First-principles data

compound & space group & theory & volume by a learned potential, on a structure that it relaxed and DFT didn't [Å³ per atom] & formation energy by a learned potential, on a structure that it relaxed and DFT didn't [eV per atom] & energy above rivals by a learned potential, on a structure that it relaxed and DFT didn't [meV per atom] & observed \\
\hline
Na$_{2}$B$_{2}$Te$_{3}$O$_{13}$ & P1 & a learned potential, on a structure that the potential relaxed and DFT didn't & 10.19 & -1.606 & 62 & - \\
PrMn3Te2O12 & P2 & a learned potential, on a structure that the potential relaxed and DFT didn't & 12.13 & -1.928 & 27 & - \\
Li$_{9}$BN$_{4}$ & C2/m & a learned potential, on a structure that the potential relaxed and DFT didn't & 11.34 & -0.569 & 86 & - \\
S3IBr & P-1 & a learned potential, on a structure that the potential relaxed and DFT didn't & 29.48 & -0.002 & 20 & - \\
Na6Si3B2O12 & C2 & a learned potential, on a structure that the potential relaxed and DFT didn't & 10.82 & -2.590 & 123 & - \\
Li2Co2GaGe & P4mm & a learned potential, on a structure that the potential relaxed and DFT didn't & 15.11 & -0.169 & 139 & - \\
CrO$_{2}$ & Cmcm & a learned potential, on a structure that the potential relaxed and DFT didn't & 11.02 & -1.909 & 91 & CrO2 (P42/mnm): volume 9.50 Å³/atom (diffraction), formation enthalpy -582 kJ/mol (298 K) \\
Sr5Sb3 & P4/mmm & a learned potential, on a structure that the potential relaxed and DFT didn't & 37.53 & -1.006 & 149 & Sr5Sb3 (Pnma): volume 36.32 Å³/atom (130 K, diffraction) \\
Ni$_{8}$PbBi & Amm2 & a learned potential, on a structure that the potential relaxed and DFT didn't & 14.61 & 0.070 & 76 & - \\
Sr$_{3}$TiO$_{5}$ & Immm & a learned potential, on a structure that the potential relaxed and DFT didn't & 14.41 & -3.239 & 79 & - \\
Cu2VPN4 & I-4 & a learned potential, on a structure that the potential relaxed and DFT didn't & 10.26 & -0.262 & 171 & - \\
Na$_{3}$MgNbO$_{5}$ & P$\bar{1}$ & a learned potential, on a structure that the potential relaxed and DFT didn't & 11.26 & -2.547 & 39 & - \\